At the PBEsol+D3 level, a 2D slab of MgSn3O4 (magnesium tin oxide) (I4mm) (2-layer stack) shows a mean electron mass of 0.79 electron masses. At the r2SCAN level, the (11-20) surface of Ga2NAs (P3m1) (3.6 Å film) shows an electron affinity of 3.16 eV. According to PBEsol, the neutral Si(i) defect in ordered Ge0.375Si0.625 (Pm) (32-atom simulation cell) has a largest shift of a host atom of 0.198 Å. At the PET-OMat-S (machine-learned potential) level, the Al(Si) defect (site 4 of 4) in Ge1 N4 Si2 (Pm) (site fraction 1/8) shows a substitution energy of 0.76 eV. According to PBEsol, a neutral N vacancy in Zr3CN (R3c) (30-atom cell) has a density of states within about 0.4 eV of the Fermi level of 0.617 states/eV per atom. According to PET-OMat-S (machine-learned potential), a neutral Ir vacancy in RuIr (R-3m) (32-atom cell, Ru-rich) has a defect formation energy of 2.56 eV. According to r²SCAN+D3(BJ), the neutral Vac(Ba) defect in Ba2ZrSnO6 (barium zirconium tin oxide) (P4/mmm) (30-atom simulation cell) has a largest spin moment on one atom of 0.158 μB. At the rev-vdW-DF2 level, Cl2 O2 Pb1 Sn1 (Pc) shows a calculated band gap of 2.25 eV. According to PET-MAD-S 1.6 (machine-learned potential), a rock-salt hafnium carbide(110) slab (Fm-3m) (film thickness 9.7 Å) has a surface energy of 3.74 J/m². Measurements on HfC (phase not stated) find a mean surface energy of 1.825 J/m² (1773 K, multiphase equilibrium). At the PBE+D3 level, a sheet of Sn2S3Se (Pmc21) (1 layer) (remark: doubtful) shows an ionization potential of 6.22 eV. According to r2SCAN, the (010) surface of InGaAl2P4 (Cm) (5.9 Å film) has an electron affinity of 4.95 eV. At the r2SCAN level, the neutral Vac(Ca) defect in Ca2PbO4 (calcium plumbate) (Pbam) (28-atom simulation cell) shows a net spin moment of the cell of 2 μB and a largest spin moment on one atom of 0.567 μB. According to r²SCAN+rVV10, the (110) surface plane of tiemannite (mercury selenide) (film thickness 13.0 Å) has an electron affinity of 5.01 eV. According to PBE, a C1 O1 Ti2(11-20) slab (R-3m) (film thickness 9.0 Å) has a density of states within about 0.2 eV of the Fermi level of 0.359 states/eV per atom. At the r²SCAN+SOC level, Li substituting for Cu (next to 8 Al and 3 Co) in CoNiCu2Al6 (P3m1) (1 in 6) shows a density of states within about 0.4 eV of the Fermi level of 0.227 states/eV per atom. According to PBE, the Co-Fe compound CoFe (Cmmm) has a net moment of 2.17 μB per atom. As measured, CoFe (Pm-3m) has a net moment of 2.42 μB/atom (at room temperature, by vibrating sample magnetometry, on an annealed powder).